First-principles data

| Compound | Space group | Case | Functional | Remark | Result | lab value |
|---|---|---|---|---|---|---|
| rhombohedral CdTi2C | R-3m, #166 | - | DFT (LDA) | - | heat of formation -0.68 eV/atom | - |
| rhombohedral ZnSiP2 | R3m, #160 | - | DFT-r2SCAN | - | electronic DOS in a window of about ±0.4 eV centered on the Fermi energy 0.113 states/eV per atom | - |
| tetragonal Ti2Ta2NbWCo2 | P-4m2, #115 | (1,1) superlattice | DFT-r2SCAN | - | heat of formation -0.05 eV/atom | - |
| cubic Ag4SbBi | F-43m, #216 | - | RPA@r2SCAN | - | heat of formation 0.11 eV/atom | - |
| monoclinic LuScNi2Al4 | C2/m, #12 | (2,2) superlattice | SevenNet-l3i5 (machine-learned potential) | - | B_0 99 GPa | - |
| TaTiIr2Rh2Zn2 | P-4m2 | 1 + 1 superlattice | DFT-PBEsol | - | average volume per atom 14.1 Å^3/atom | - |
| orthorhombic MoPdPt | Cmmm, #65 | (1,1) superlattice | EAM (force field) | - | average volume per atom 15.4 Å^3/atom | - |
| rhombohedral Cs2KCu3AsP | R3m, #160 | - | DFT-HSE06 | - | heat of formation -0.34 eV/atom | - |
| Hf2Ti2Te3Se3 | P-1 | 2 + 2 superlattice | DFT-PBEsol | - | heat of formation -1.00 eV/atom | - |
| monoclinic CoPdB2 | P2_1/c, #14 | (2,2) superlattice | PET-OMat-S (machine-learned potential) | - | B_0 251 GPa | - |
| tetragonal Ca2MoWO8 | I-4, #82 | (1,1) superlattice | DFT-HSE06 | - | average volume per atom 13.2 Å^3/atom | - |
| chalcopyrite AgGaS2 | I-42d, #122 | - | DFT-r2SCAN | - | average volume per atom 21.5 Å^3/atom | volume = 21.15 Å³/atom (diffraction) |
| Mo2AsP | Pmm2 | 3 + 3 superlattice | DFT-r2SCAN | - | mean separation ⟨d⟩ between arsenic and its 6 closest neighbors 2.532 angstrom | - |
| trigonal Li2Lu2Pd2SiGe | P3m1, #156 | (3,3) superlattice | DFT-PBEsol | - | heat of formation -0.74 eV/atom | - |
| orthorhombic La2CuAuIn2Ga4 | Pmm2, #25 | (1,1) superlattice | PET-MAD-S 1.6 (machine-learned potential) | - | average volume per atom 21.3 Å^3/atom | - |
| tetragonal Hf2TaNbMn4 | P4/mmm, #123 | (1,1) superlattice | DFT-r2SCAN | - | average volume per atom 14.8 Å^3/atom | - |
| Y2MnRh2 | Immm | - | DFT-r2SCAN | - | average volume per atom 20.3 Å^3/atom | - |
| ZnSe | - | - | DFT-PBEsol | - | B_0 65 GPa | bulk modulus = 64.9 GPa (polycrystal, ultrasonic pulse-echo overlap) |
| trigonal SnTeSe | P3m1, #156 | (1,1) superlattice | N12-SX | - | calculated band gap E_g 0.00 eV | - |
| tetragonal Zn4S2TeSe | I-4, #82 | (1,1) superlattice | SCAN+rVV10 | doubtful: it includes the strain energy of another functional's geometry | heat of formation -0.76 eV/atom | - |
| tetragonal RhCu4 | I4/m, #87 | - | MS2 | doubtful: the average over energy may be far from the value at the Fermi level itself, and can even change the other way | electronic DOS in a window of about ±0.4 eV centered on the Fermi energy 0.650 states/eV per atom | - |
| monoclinic CuAuS2F2 | P2/c, #13 | (2,2) superlattice | r2SCAN+D3(BJ)-ATM | - | calculated band gap E_g 0.00 eV | - |
| tetragonal MgZnSi | P4_2/mmc, #131 | (1,1) superlattice | LDA (VWN) | - | electronic DOS in a window of about ±0.4 eV centered on the Fermi energy 0.200 states/eV per atom | - |
| rhombohedral BiInAsP | R3m, #160 | (1,1) superlattice | PET-OMAD-S (machine-learned potential) | - | elastic stiffness c44 32.53 GPa; maximum zone-centre vibrational frequency of the computational cell 209.4 cm-1; Poisson's ratio (Hill) 0.322; longitudinal sound speed in the polycrystalline material 3.537 km s⁻¹; polycrystalline transverse sound velocity 1.813 km s⁻¹; Debye temperature (elastic) 211.2 K | - |